Computed values

compound & space group & case & method & remark & result & expt. \\
\hline
orthorhombic NiSn$_{8}$Zn & C222 & biaxially strained by +0.75% in the (100) plane & PBE & - & lattice constant a 6.423 Å; lattice constant b 11.97 Å; lattice constant c 6.526 Å; density 7.108 g/cm³; mean distance to the nearest neighbour 2.764 Å; shortest distance from Zn to its first shell of neighbours 2.913 Å & - \\
monoclinic La$_{2}$O$_{6}$ScY & Pm & - & HSE03 & - & theoretical band gap 4.59 eV & - \\
orthorhombic GeO$_{8}$Si$_{2}$Sn & Immm & at 12 GPa & PBEsol & - & volume 8.9 Å³ per atom & - \\
S & P3121 & - & r2SCAN & - & elastic constant C33 119.7 GPa; elastic constant C44 4.89 GPa; Poisson's ratio (Hill average) 0.272 & S (amorphous, glassy): Poisson's ratio 0.379 (273 K) \\
tetragonal O$_{6}$Pb$_{2}$TiZr & P4mm & biaxially strained by +1.2% in the (001) plane & CHGNet 0.3.0 (machine-learned potential) & doubtful: it relaxed to a cell whose proportions differ from the given one's by over 8% & volume 14.6 Å³ per atom & - \\
tetragonal ordered Ga$_{0.8}$Al$_{0.2}$P & I-4 & - & GFN1-xTB (tight binding) & - & shear modulus (Hill average) 37.26 GPa; Young's modulus (Hill average) 94.79 GPa; elastic constant C11 111.8 GPa; elastic constant C12 44.22 GPa; elastic constant C13 51.94 GPa; elastic constant C33 104.0 GPa & - \\
hexagonal AlB$_{3}$N$_{6}$Sc$_{2}$ & P-6 & - & PET-OMAD-S+D3(BJ) (machine-learned potential) & - & energy of formation -0.95 eV per atom & - \\
tetragonal InN$_{3}$ScY & I4mm & - & PBEsol & - & theoretical band gap 0.62 eV & - \\
CoCl2 & - & sheet, +1.5% uniaxial strain along a shortest lattice vector, other dimensions held & PBEsol & without LO-TO splitting & top optical phonon 261 cm⁻¹ & - \\
tetragonal Ta & P4$_{2}$/mnm & - & MACE-MPA-0 (machine-learned potential) & - & volume 18.7 Å³ per atom & Ta (P-421m): volume 18.41 Å³/atom (diffraction) \\
CaCNi3 & Pm-3m & - & MACE-MPA-0 (machine-learned potential) & - & bulk modulus 148 GPa & - \\
tetragonal BaNb$_{2}$O$_{6}$Sr & P4/mmm & - & WC & doubtful: it includes the strain energy of another functional's geometry & energy of formation -2.94 eV per atom & - \\
BN & - & nanosheet, isotropic in-plane strain of +3% & PBEsol & - & mean distance to the nearest neighbour 1.489 Å; height between the outermost atoms 0.000 Å; shortest distance from B to its first shell of neighbours 1.489 Å; longest distance from B to its first shell of neighbours 1.489 Å & - \\
cubic BaO$_{3}$Zr & - & -1.6% [110] uniaxial strain & vdW-DF-cx & - & volume 14.7 Å³ per atom & unstrained BaO3Zr (Pm-3m): volume 14.73 Å³/atom (diffraction) \\
monoclinic MnNi$_{2}$Pt$_{3}$ & P2/m & - & PBEsol & - & volume 13.1 Å³ per atom & - \\
InBN2 & P3m1 & - & LDA & - & lowest optical phonon at the zone centre (negative if imaginary) 187.8 cm⁻¹ & - \\
rhombohedral Cu$_{4}$LaPd & R3m & - & PBE & - & theoretical band gap 0.00 eV & - \\
rhombohedral Mo$_{6}$S$_{8}$Sb & R-3 & biaxially strained by +4.5% in the (0001) plane & LAK & - & density of states within about 0.4 eV of the Fermi level 0.421 states/eV per atom & - \\
trigonal Ga$_{5}$InN$_{6}$ & P3m1 & - & r2SCAN+D3(BJ) & - & theoretical smallest direct gap 1.071 eV & - \\
SiSn & Pm-3m & - & PET-OMat-S (machine-learned potential) & - & energy relative to the Amm2 structure 143.6 meV/atom & - \\
monoclinic AsGaIn$_{4}$P$_{4}$ & Cm & biaxially strained by +1% in the (001) plane & PBEsol & - & volume 25.0 Å³ per atom & - \\
tetragonal Cu$_{4}$GaO$_{8}$V & I-4m2 & - & r2SCAN & doubtful & volume 10.9 Å³ per atom & - \\
Na4B2O5 & C2/c & +2% biaxial strain in the (100) plane, other dimensions held & PET-MAD-S 1.6 (machine-learned potential) & - & energy relative to the unstrained cell 3.367 meV/atom; mean in-plane stress, positive in tension 2.308 GPa & - \\
H2CdO2 & P-3m1 & -1% biaxial strain in the (0001) plane & GW (G0W0 from PBE) & - & theoretical smallest direct gap 4.029 eV & - \\
Ti2PbSnO6 & R-3 & - & rSCAN & doubtful & mean electron mass 2.21 electron masses & - \\
α-quartz-type FeO$_{4}$P & - & biaxially strained by -1.5% in the (11-20) plane, cell otherwise fixed & PBEsol & not the ground state; doubtful: the result may have an error that comes from the set-up or the analysis & hole mass (harmonic mean over directions) 3.825 m_e & - \\
Li2TaNbO6 & R-3 & - & LDA & - & volume 10.3 Å³ per atom & - \\
fergusonite LaNbO$_{4}$ & - & - & PBEsol & - & theoretical band gap 3.60 eV & band gap 4.35 eV (monoclinic fergusonite, powder, UV-vis diffuse reflectance) \\
trigonal AlAs$_{3}$GaIn & P3m1 & - & PBEsol & - & energy of formation -0.29 eV per atom & - \\
cubic Cu$_{3}$Mn & Pm-3m & - & PBE & not the ground state; doubtful & mean Fermi velocity 3.802 10⁵ m/s & - \\
trigonal C$_{3}$Ge$_{2}$Pb & P3m1 & - & LDA & - & energy of formation 0.93 eV per atom & - \\
rhombohedral ordered In$_{0.5}$Al$_{1.5}$O$_{3}$ & R3 & biaxially strained by +1.5% in the (11-20) plane & HSE06@PBE & - & theoretical band gap 5.27 eV & - \\